Q: What does HSE give for Sn₅Zn [Cmmm, #65]?
A: The atomic volume is 25.4 Å³/atom.

Q: What does r2SCAN+rVV10 give for Ni2GeO4 [Fd-3m] (at 12 GPa)?
A: The atomic volume is 9.4 Å³/atom.

Q: What does r2SCAN+D3(BJ) give for Zn₃Sb₆Se₂S [Cm, #8]?
A: The atomic volume is 28.2 Å³/atom.

Q: What does GGA-PBEsol give for CdSbP [I2₁2₁2₁, #24]?
A: The atomic volume is 25.5 Å³/atom.

Q: What does LDA give for Al₂AgSc₃ [P4/mmm, #123]?
A: The atomic volume is 18.4 Å³/atom.

Q: What does r²SCAN give for Y3GaAlSb5 [R3m]?
A: The atomic volume is 36.4 Å³/atom.

Q: What does r²SCAN give for GaIn₆As₇ [R3m, #160]?
A: The atomic volume is 27.7 Å³/atom.

Task: estimate the HSE result for gamma-CuTi (-1.5% biaxial strain parallel to (110)).
Answer: atomic volume 13.9 Å³/atom
Measurements on unstrained CuTi (P4/nmm) find a volume of 14.22 Å³/atom (diffraction).

Q: What does TPSS give for Al₃P₂Sb [P3m1, #156] (under uniaxial strain of -0.8% in the [11-20] direction)?
A: The atomic volume is 23.4 Å³/atom.

Task: estimate the rVV10 result for MoZrW₂S₈ [P3m1, #156].
Answer: atomic volume 19.5 Å³/atom

Q: What does GGA-PBEsol give for AuPd₂ [I4/mmm, #139]?
A: The atomic volume is 15.3 Å³/atom.

Q: What does GGA-PBEsol give for cubic GaSb?
A: The atomic volume is 28.5 Å³/atom.